Computed values

hexagonal close-packed Lu by PBE => volume 29.1 Å³ per atom; vs observed: volume 29.50 Å³/atom (diffraction)
cubic Na (space group Im-3m), +1% (110) biaxial strain by PET-MAD-S 1.6 (machine-learned potential) => volume 38.1 Å³ per atom; vs observed: unstrained Na (Im-3m): volume 39.49 Å³/atom (293 K, diffraction)
AlB2-type NbB2 (space group P6/mmm), at 4 GPa by PBEsol => volume 9.0 Å³ per atom
tetragonal Pt2CuIn (space group P4/mmm) by PBEsol => volume 15.2 Å³ per atom
rhombohedral ordered Cd0.5Zn0.5S (space group R3m) by PBEsol => volume 22.0 Å³ per atom
cubic ZnTe (space group F-43m), [111] axis strained uniaxially by +3% by vdW-DF-C09 => volume 29.4 Å³ per atom; vs observed: unstrained ZnTe (F-43m): volume 28.22 Å³/atom (diffraction)
rock-salt LiCl by PBE+D3(BJ) => volume 16.1 Å³ per atom; vs observed: volume 17.00 Å³/atom (diffraction)
w-BN, 5 GPa by r2SCAN => volume 5.8 Å³ per atom; vs observed: BN (F-43m) at ambient pressure: volume 5.91 Å³/atom (diffraction)
delta′-NbN (space group P63/mmc) by PBEsol => volume 10.4 Å³ per atom; vs observed: volume 10.55 Å³/atom (diffraction)
fluorite-type SrCl2, +1% (001) biaxial strain by PBEsol => volume 27.8 Å³ per atom; vs observed: unstrained SrCl2 (Fm-3m): volume 28.23 Å³/atom (diffraction)
Nb (space group Im-3m), at 2 GPa by PET-OMAD-S (machine-learned potential) => volume 17.3 Å³ per atom; vs observed: Nb (Im-3m) at ambient pressure: volume 18.07 Å³/atom (diffraction)
fcc La (space group Fm-3m), +2% (001) biaxial strain by r2SCAN => volume 37.5 Å³ per atom; vs observed: unstrained La (Fm-3m): volume 37.30 Å³/atom (diffraction)
2H-ZnS, +1% (0001) biaxial strain by Stillinger-Weber (force field) => volume 19.9 Å³ per atom; vs observed: unstrained ZnS (P63mc): volume 19.81 Å³/atom (diffraction)
4H hexagonal Ag, 2.5 GPa by SCC-DFTB (tight binding) => volume 18.8 Å³ per atom; vs observed: Ag (P63/mmc) at ambient pressure: volume 18.04 Å³/atom (diffraction)
rock-salt NaF (space group Fm-3m), 3 GPa by PBEsol => volume 11.7 Å³ per atom; vs observed: NaF (Fm-3m) at ambient pressure: volume 12.44 Å³/atom (303 K, diffraction)
chalcopyrite CuInTe2, 6 GPa by LDA => volume 26.1 Å³ per atom; vs observed: CuInTe2 (I-42d) at ambient pressure: volume 29.33 Å³/atom (diffraction)
rock-salt ScSb, +0.5% (110) biaxial strain by MACE-MPA-0 (machine-learned potential) => volume 25.7 Å³ per atom; vs observed: unstrained ScSb (Fm-3m): volume 24.87 Å³/atom (diffraction)
cubic CaPb3Se4 (space group Pm-3m) by PBEsol => volume 27.8 Å³ per atom
B1 NaCl, 8 GPa by PBE => volume 18.8 Å³ per atom; vs observed: NaCl (Fm-3m) at ambient pressure: volume 22.42 Å³/atom (295 K, diffraction)
2H-CuInO2 (space group P6_3/mmc) by WC => volume 13.9 Å³ per atom; vs observed: CuInO2 (R-3m): volume 13.60 Å³/atom (diffraction)
tetragonal ordered Ga0.5Al0.5Sb (space group P-4m2) by PET-OMat-S+D3(BJ) (machine-learned potential) => volume 29.0 Å³ per atom
B2 TiRu by PBEsol+SOC => volume 14.2 Å³ per atom; vs observed: volume 14.47 Å³/atom (diffraction)
alpha-cristobalite SiO2 (space group P4_12_12) by PBEsol => volume 14.9 Å³ per atom; vs observed: volume 14.40 Å³/atom (338 K, diffraction)
cubic ordered AuAl0.75Ga1.25 (space group P-43m) by PET-OMAD-S (machine-learned potential) => volume 18.4 Å³ per atom